When Cu3Au-type Mn3Ge is calculated with DFT (r2SCAN), the compression modulus is 84 GPa. Experiment gives Mn3Ge (hexagonal, P63/mmc) a bulk modulus of 66 GPa (resonant ultrasound spectroscopy).
We ran hybrid DFT (HSE06) on monoclinic Pb2SiS4 (lead thiosilicate) (P21/c, no. 14) and found that its theoretical minimum vertical gap between the valence and conduction bands is 3.00 eV.